First-principles data

With PET-MAD-S 1.6 (machine-learned potential), we obtain for anti-CdCl2-type Cs$_{2}$O ((0001) in-plane biaxial strain of -0.75%) (remark: doubtful: it relaxed to a cell whose proportions differ from the given one's by over 8%) a total energy per atom referenced to zero strain of 0.182 meV/atom and an average in-plane stress (tensile positive) of -0.111 GPa.

Calculations on Al2B3N3P2 [Cm] (at 5 GPa) with r2SCAN yield an electron effective mass of 0.46 m₀.

Calculations on a sheet of Pt2 S6 Sn1 with HSE06 yield a computed E$_{gap}$ of 2.39 eV.

Calculations on rock-salt SrSe with PBE yield a bulk modulus B$_{0}$ of 41 GPa. Experiment gives SrSe (Fm-3m) a bulk modulus of 45.2 GPa (powder).

Calculations on C2 Ge1 Sn3 [P3m1] ((0001) in-plane biaxial strain of -3.6%) with PBEsol yield a relative change in the (0001) interplanar spacing of 6.036 %.

With GW (G0W0 from PBE), we obtain for Cd2 Se1 Te1 [P$\bar{4}$m2] a computed E$_{gap}$ of 0.91 eV.

Calculations on Mg1 Te1 [P6$_{3}$mc] with MACE-MPA-0+D3(BJ) (machine-learned potential) yield a cell volume per atom of 32.9 Å³/atom.

Calculations on O1 Sn1 [Pmn2$_{1}$] ((010) in-plane biaxial strain of -3%) with r²SCAN+rVV10 yield a largest Sn–ligand distance in the first coordination shell of 2.127 angstrom and a relative change in the (010) interplanar spacing of 0.978 %.

With MACE-MPA-0 (machine-learned potential), we obtain for O3 W1 Zn1 [R$\bar{3}$c] (remark: doubtful: it relaxed to a cell whose proportions differ from the given one's by over 8%) a cell volume per atom of 11.9 Å³/atom.

With PBEsol, we obtain for Al2 K1 Na1 Te4 [I422] (uniaxial strain ∥ [001]: -3%) a computed lowest direct band-gap energy E$_{dir}$ of 1.537 eV.

With rev-vdW-DF2, we obtain for Cd1 In2 O6 Sn1 [P$\bar{6}$m2] an average DOS within approximately ±0.2 eV of the Fermi level of 0.094 states/eV per atom.

With MACE-MPA-0 (machine-learned potential), we obtain for Hg1 Mn3 S1 Se1 Te2 [P3m1] a c$_{44}$ of 11.00 GPa.

With EAM (force field), we obtain for WMo2Al [Ama2] (+2.4% uniaxial strain along [001]) a cell volume per atom of 16.6 Å³/atom.

With r2SCAN, we obtain for Al2 As3 In2 P1 [Amm2] a D$_{calc}$ of 4.509 g/cm^3 and an average nearest-neighbor distance of 2.476 angstrom.

With PET-MAD-S 1.6 (machine-learned potential), we obtain for C2 Ga1 V1 [R3m] a G$_{VRH}$ of 65.63 GPa, an E$_{Hill}$ of 174.2 GPa, a c$_{11}$ of 283.8 GPa, a c$_{12}$ of 128.3 GPa, a c$_{13}$ of 100.7 GPa and a c$_{33}$ of 283.3 GPa.

Calculations on Ir1 Mn1 Pb2 Y2 [P$\bar{4}$m2] (in the Y$_{2}$MnCoPb$_{2}$ lattice) with PBEsol yield a magnetic moment per atom of 0.59 μ_B/atom.